{"compound": "TaW3", "space_group": "Pm-3n", "system": "-2% biaxial strain in the (110) plane", "method": "EAM (force field)", "cell volume per atom [Å3/atom]": 16.3}
{"compound": "orthorhombic HfSn2SiO8", "space_group": "Cmm2", "method": "GGA-PBEsol", "cell volume per atom [Å3/atom]": 11.1}
{"compound": "tetragonal AgBiO2", "space_group": "P4mm", "system": "at 1.5 GPa", "method": "PET-OMAD-S (machine-learned potential)", "cell volume per atom [Å3/atom]": 14.7}
{"compound": "2H-SnS2", "space_group": "P-3m1", "system": "-3.6% uniaxial strain along [1-100]", "method": "PBE+D3", "cell volume per atom [Å3/atom]": 23.0}
{"compound": "zinc blende AlP", "method": "PET-OMAD-S (machine-learned potential)", "cell volume per atom [Å3/atom]": 20.5}
{"compound": "C40 TaSi2", "method": "GGA-PBEsol", "cell volume per atom [Å3/atom]": 14.3, "expt.": "volume 14.47 Å³/atom (diffraction)"}
{"compound": "orthorhombic ordered HfTa0.5Nb0.5C2", "space_group": "Imma", "system": "Imma order with 46% unlike pairs", "method": "GGA-PBEsol", "cell volume per atom [Å3/atom]": 11.5}
{"compound": "beta-Si3N4", "system": "+1.5% uniaxial strain along [0001]", "method": "GGA-PBE", "cell volume per atom [Å3/atom]": 10.7, "expt.": "unstrained Si3N4 (P63/m): volume 10.39 Å³/atom (200 K, diffraction)"}
{"compound": "Pt2GeSi", "space_group": "Pmc21", "method": "GGA-PBEsol", "cell volume per atom [Å3/atom]": 15.7}
{"compound": "tetragonal Rb3HI2", "space_group": "P4/mmm", "method": "PET-OMat-S+D3(BJ) (machine-learned potential)", "cell volume per atom [Å3/atom]": 47.0}
{"compound": "CdSn2ZnO4", "space_group": "Pmm2", "system": "at 6 GPa", "method": "revPBE+D3(BJ)", "remark": "doubtful: it relaxed to a cell whose proportions differ from the given one's by over 8%", "cell volume per atom [Å3/atom]": 14.4}
{"compound": "GdVO4", "space_group": "I41/amd", "system": "+2% biaxial strain in the (001) plane", "method": "SevenNet-0 (machine-learned potential)", "cell volume per atom [Å3/atom]": 14.6, "expt.": "unstrained GdVO4 (I41/amd): volume 13.63 Å³/atom (diffraction)"}
{"compound": "rhombohedral ordered In0.75Al0.25Sb", "space_group": "R3m", "method": "PET-OMat-S (machine-learned potential)", "cell volume per atom [Å3/atom]": 34.9}
{"compound": "InGaAl2P4", "space_group": "R3m", "system": "+1.5% biaxial strain in the (10-10) plane", "method": "GFN1-xTB (tight binding)", "cell volume per atom [Å3/atom]": 23.2}
{"compound": "tetragonal BiSc2InN4", "space_group": "P4/mmm", "method": "SevenNet-0 (machine-learned potential)", "cell volume per atom [Å3/atom]": 13.3}
{"compound": "rhombohedral Al2CTe", "space_group": "R3m", "method": "r²SCAN", "cell volume per atom [Å3/atom]": 19.3}
{"compound": "monoclinic CuSe2O5", "space_group": "C2/c", "method": "rev-vdW-DF2", "remark": "not the ground state", "cell volume per atom [Å3/atom]": 13.8, "expt.": "volume 13.97 Å³/atom (292 K, diffraction)"}
{"compound": "tetragonal TiNbN2", "space_group": "P4/mmm", "system": "+0.5% uniaxial strain along [110]", "method": "GGA-PBE", "cell volume per atom [Å3/atom]": 10.2}
{"compound": "rhombohedral GePbCSn", "space_group": "R3m", "method": "GGA-PBEsol", "cell volume per atom [Å3/atom]": 22.3}
{"compound": "cubic ordered Cd0.5Zn0.5Ga2O4", "space_group": "F-43m", "method": "GFN1-xTB (tight binding)", "cell volume per atom [Å3/atom]": 11.9}
{"compound": "rhombohedral LiOH", "space_group": "R3m", "system": "-1.5% uniaxial strain along [0001]", "method": "GGA-PBE", "cell volume per atom [Å3/atom]": 7.8, "expt.": "unstrained LiOH (P4/nmm): volume 9.08 Å³/atom (diffraction)"}
{"compound": "monoclinic ordered AlAs0.75Sb0.25", "space_group": "Cm", "method": "GFN1-xTB (tight binding)", "cell volume per atom [Å3/atom]": 22.3}
{"compound": "tetragonal ordered Hf0.5Ti0.5Ge0.5Si0.5O4", "space_group": "I-4m2", "system": "at 20 GPa", "method": "PET-MAD-S 1.6 (machine-learned potential)", "cell volume per atom [Å3/atom]": 10.0}
{"compound": "rhombohedral Pb2ZrSnO6", "space_group": "R3m", "method": "SevenNet-0 (machine-learned potential)", "cell volume per atom [Å3/atom]": 14.7}
{"compound": "2H-WSe2", "method": "GFN1-xTB (tight binding)", "cell volume per atom [Å3/atom]": 18.9, "expt.": "volume 20.15 Å³/atom (diffraction)"}
{"compound": "orthorhombic ordered Si2.5Ge0.5C2", "space_group": "Imm2", "system": "-1% uniaxial strain along [010]", "method": "GGA-PBEsol", "cell volume per atom [Å3/atom]": 11.9}
{"compound": "hexagonal CdTe", "system": "-0.5% uniaxial strain along [0001]", "method": "bond-order (force field)", "cell volume per atom [Å3/atom]": 34.0, "expt.": "unstrained CdTe (F-43m): volume 34.01 Å³/atom (diffraction)"}
{"compound": "InSb", "space_group": "C2/m", "method": "LDA", "cell volume per atom [Å3/atom]": 26.0, "expt.": "InSb (F-43m): volume 34.12 Å³/atom (diffraction)"}
{"compound": "CdPbSSe", "space_group": "R3m", "method": "GGA-PBEsol", "cell volume per atom [Å3/atom]": 23.9}
{"compound": "tetragonal YBaCuMnO5", "space_group": "P4mm", "method": "GGA-PBEsol", "cell volume per atom [Å3/atom]": 12.4}
{"compound": "cubic MnNiS2", "space_group": "Fd-3m", "method": "PET-OMat-S (machine-learned potential)", "cell volume per atom [Å3/atom]": 14.5}
{"compound": "rhombohedral PbZnTe2", "space_group": "R-3m", "method": "PET-OMat-S (machine-learned potential)", "cell volume per atom [Å3/atom]": 29.3}